Computed values

K2CuAuCl6 (space group P21/c) by r2SCAN+rVV10 -> ρ 3.66 g/cm^3, energy above the convex hull of competing phases 8 meV per atom, cohesive energy of the solid 3.09 eV atom⁻¹
Pd2HgSb2 (space group Pmmn), nonmagnetic calculation by r2SCAN+rVV10 -> ρ 10.17 g/cm^3, cohesive energy of the solid 3.36 eV atom⁻¹, total DOS at the Fermi energy 0.383 per eV per atom
Cs2GeIF5 (space group R32) by r2SCANh -> computed direct gap Eg^dir 4.20 eV, ρ 3.76 g/cm^3, energy above the convex hull of competing phases 66 meV per atom
tetragonal CsPb2Cl5 by r2SCAN+rVV10 -> volume 29.6 A^3/atom; vs measured: volume = 30.19 Å³/atom (223 K, diffraction)
cadmium carbodiimide (space group R-3m) by r2SCAN+rVV10 -> K0 103 GPa
Ni2CoSe4 (space group C2/m) by DFT-r2SCAN -> maximum on-site magnetic moment 1.06 μ_B, saturation magnetization 0.00 T, absolute spin polarisation at the Fermi level 0.0 %
Y2BiAlO6 (space group Cmc21) by DFT-r2SCAN -> total magnetic moment per atom 0.00 μ_B/atom
Ti2OI2 (space group I4/mmm) by r2SCAN linear response -> paramagnetic Curie temperature θp from linear-response theory -837 K, Néel temperature in the mean-field approximation (linear response) 847 K
Y4In2O (space group I4/mmm) by DFT-r2SCAN -> formation energy from the elements -1.30 eV atom⁻¹
strontium ferrate(IV) (space group R-3m) by r2SCAN+U -> formation energy from the elements -2.19 eV atom⁻¹
Mn2Fe4GeSi (space group R-3m) by DFT-r2SCAN -> volume 11.7 A^3/atom
Ti6Bi2N (space group P-3m1) by DFT-r2SCAN -> formation energy from the elements -0.59 eV atom⁻¹
manganese(II) carbodiimide (space group R-3m) by DFT-r2SCAN -> total magnetic moment per atom 0.00 μ_B/atom
Mg2VO3 (space group C2/m), start: HSE06 by spin-polarised G0W0 from HSE06 (with PBE+U's spin-orbit coupling added) -> QP band gap Eg (G0W0/HSE06, with SOC) 4.16 eV, conduction band edge spin splitting (HSE06+G0W0 with SOC) 0.00 eV, onset of unoccupied d states measured from EC (G0W0+SOC, HSE06 starting point) 1.34 eV
MgTiS2Cl2 (space group P-3m1) by r2SCAN+rVV10 -> volume 20.7 A^3/atom
CaFe2Cr3O8 (space group R-3m) by DFT-r2SCAN -> maximum on-site magnetic moment 3.45 μ_B, saturation magnetization 0.00 T, absolute spin polarisation at the Fermi level 100 %, magnetic energy difference ΔE = E_other − EFM (lowest-energy other order) -121 meV per magnetic atom
HfZrIr (space group Fmmm) by DFT-r2SCAN -> ρ 12.72 g/cm^3, energy above the convex hull of competing phases 66 meV per atom, cohesive energy of the solid 7.14 eV atom⁻¹, total DOS at the Fermi energy 0.79 per eV per atom
La2Mn2Co15 (space group R-3m) by DFT-r2SCAN -> volume 13.4 A^3/atom
Fe4F13 (space group R-3m) by r2SCAN+U -> computed direct gap Eg^dir 4.13 eV
cubic trilithium bismuthide (space group Fm-3m) by a fit to the RPA's screening (on r2SCAN's bands) -> screening wave vector 1.08 Å⁻¹
Rh2O3(II)-type gallium sesquioxide by DFT-r2SCAN -> formation energy from the elements -2.01 eV atom⁻¹; vs measured: Ga2O3 (C2/m): formation enthalpy = -261 kcal/mol (298 K)
LaRhSi (space group P4/nmm) by DFT-PBE -> formation energy from the elements -0.94 eV atom⁻¹
PdCuSn (space group P63/mmc) by DFT-r2SCAN -> volume 15.9 A^3/atom
LiV3O4 (space group C2/m) by r2SCAN+U -> maximum on-site magnetic moment 1.97 μ_B, saturation magnetization 0.00 T, magnetic energy difference ΔE = E_other − EFM (lowest-energy other order) -248 meV per magnetic atom